First-principles data

NaCd2AlS4 [I-42m], at the lattice parameters of AgCd2AlS4 by GGA-PBEsol (remark: without LO-TO splitting) → highest-frequency Γ mode without LO–TO splitting 446 cm-1
face-centered cubic Pt, uniaxial [111] strain of +3% by r2SCAN meta-GGA → ρ0λ within the basal plane 3.510 10⁻¹⁶ Ω m², ρ0λ along c 4.222 10⁻¹⁶ Ω m², energy relative to the unstrained structure 6.547 meV atom⁻¹, uniaxial stress σ (positive in tension) 5.047 GPa
LiInO2 [I-42d] by r2SCAN+D3(BJ) → atomic volume 13 Å³/atom
hexagonal MnCoGe, (10-10) biaxial strain, ε = +2.4% by HSE06 hybrid DFT → lowest zone-center optical phonon frequency (negative if imaginary) -46.74 cm-1
Au2As [Fm-3m] by HSE12 → DOS within ~0.2 eV of EF 0.298 states/eV per atom, mean magnitude of the group velocity on the Fermi surface 9.538 10⁵ m/s
Ga4P2AsSb [P3m1], +2% uniaxial strain along [1-100], other dimensions held by GGA-PBEsol → energy relative to the unstrained structure 3.125 meV atom⁻¹, uniaxial stress σ (positive in tension) 2.316 GPa
CoCuAg8 [Cmmm], at the lattice parameters of CoCuPt8 by GGA-PBEsol → lowest zone-center optical phonon frequency (negative if imaginary) 87.39 cm-1
SrPtTeO6 [P312], -4.5% biaxial strain in the (0001) plane by HSE06 hybrid DFT → theoretical minimum vertical band gap 4.655 eV
K2NaAsBr2Cl4 [I4/mmm] by GGA-PBEsol → atomic volume 29 Å³/atom
rhombohedral Ca3SiO5 [R3m], uniaxial [0001] strain of -0.5% by r2SCAN meta-GGA → mean ε_trans 0.106 %
Li2Ga [Cmcm], -1% uniaxial strain along [010] by r2SCAN meta-GGA → a-axis lattice constant 4.525 Å, b 9.288 Å, c lattice constant 4.327 Å, ρ_calc 3.053 g cm⁻³, average nearest-neighbor distance 2.630 Å, shortest center-to-vertex distance in the Ga coordination polyhedron 2.587 Å [expt.: Li2Ga (Cmcm): a = 4.562, b = 9.542, c = 4.364 Å (diffraction, on the paper's own axes)]
I-Cu2WS4 [I-42m] by optB88-vdW → atomic volume 22 Å³/atom
KCuC2 [P4/mmm] by SG4 → theoretical minimum vertical band gap 1.876 eV
AuAgSn4 [P2/m] by HSE06 hybrid DFT → theoretical E_gap 0.0 eV
Ba6ZrSe5O3 [Fmm2] by r2SCAN+D3(BJ)-ATM (remark: doubtful: it includes the strain energy of another functional's geometry) → E_form -2.5 eV atom⁻¹
ilmenite-type ZnTiO3 [R-3], uniaxial [0001] strain of +2.25% by MS-B86bl → energy relative to the unstrained structure 3.920 meV atom⁻¹, uniaxial stress σ (positive in tension) 4.982 GPa
SrCaPCl [P3m1] by MS2 → theoretical E_gap 2.3 eV
ordered Mg0.4Hg0.2Zn0.4Se [I-4m2], at p = 2 GPa by r2SCAN meta-GGA → a-axis lattice constant 4.096 Å, c lattice constant 29.29 Å, ρ_calc 5.235 g cm⁻³, average nearest-neighbor distance 2.491 Å, shortest center-to-vertex distance in the Hg coordination polyhedron 2.632 Å, maximum distance from Hg to its first-shell neighbors 2.632 Å
Mg2CdZn3O6 [P3m1], -0.8% biaxial strain in the (10-10) plane by DD-r2SCANH → theoretical minimum vertical band gap 4.062 eV
Cu2Ge4Sb5As [Cm] by SevenNet-0 (machine-learned potential) → E_form 0.1 eV atom⁻¹
ordered CsSnCl2.5I0.5 [Amm2], (001) biaxial strain, ε = +2% by M06-2X → theoretical E_gap 4.4 eV
YAl2InO6 [R-3] by r2SCAN meta-GGA → atomic volume 12 Å³/atom
Mn3FeNi2Al6 [Cmmm] by MACE-MPA-0 (machine-learned potential) → VRH shear modulus G 71.01 GPa, Young's modulus (Voigt–Reuss–Hill average) 179.4 GPa, highest phonon frequency at q = 0 for the cell used in the calculation 333.0 cm-1, mixing energy relative to MnFeAl2 and MnNiAl2 in the P4/mmm structure 2.200 meV atom⁻¹, Poisson's ratio νH in the Hill approximation 0.263, longitudinal wave speed cL in a polycrystal 6.328 km s⁻¹
NaAg3Cl3Br [P4/mmm] by AM05 → theoretical E_gap 0.7 eV
B5PAsSb3 [R3m], (10-10) biaxial strain, ε = +1.5% by GGA-PBEsol → theoretical E_gap 0.2 eV
Ca2OS [R-3m] by DFT-LDA (remark: without LO-TO splitting) → highest-frequency Γ mode without LO–TO splitting 363 cm-1
ordered TiTa0.5Nb0.5Cu4 [C2/m], (010) biaxial strain, ε = +2% by PET-OMAD-S (machine-learned potential) (remark: without LO-TO splitting) → highest-frequency Γ mode without LO–TO splitting 304 cm-1
BiCrF6 [R-3] by GGA-PBEsol → lowest zone-center optical phonon frequency (negative if imaginary) 102.6 cm-1
Mg4CuGa [I422], (100) biaxial strain, ε = +1.5% by HSE06 hybrid DFT → DOS within ~0.2 eV of EF 0.309 states/eV per atom, avg. in-plane stress (+ = tension) 0.549 GPa
HfW2VC4 [P4/mmm], at the lattice parameters of HfTa2VC4 by PBEsol+DMFT → max. long-lived d moment (PM state) 0.374 μ_B, maximum equal-time d-shell moment 1.842 μ_B, QP mass enhancement 1.190
Au2Ag8InSb [C2/m], at p = 2.5 GPa by HSE12 → theoretical E_gap 0.0 eV
ZrSn2O6 [P-31m] by DFT-LDA → effective mass of electrons 0.38 m₀